{"compound": "chalcopyrite silver indium diselenide", "method": "HSE06", "average volume per atom [Å³ per atom]": 28.3, "measured": "volume = 27.27 Å³/atom (diffraction)"}
{"compound": "zirconium(IV) sulfide", "space_group": "Fd-3m, No. 227", "method": "PET-OMat-S (machine-learned potential)", "directionally averaged lattice thermal conductivity κ_L at room temperature [W/mK]": 4.029, "lattice thermal conductivity (κ_xx + κ_yy + κ_zz)/3 at room temperature with one isotope per element [W/mK]": 4.074, "measured": "ZrS2 (P-3m1): thermal conductivity = 2.22 W/(m K)"}
{"compound": "RuPt2Al4", "space_group": "R-3m", "method": "r2SCAN", "softest optical mode frequency at q = 0 (negative if unstable) [cm-1]": 96.07}
{"compound": "WSTe", "space_group": "P-3m1, No. 164", "method": "r2SCAN+rVV10+SOC", "density of states within about 0.2 eV of the Fermi energy [states/eV per atom]": 0.287}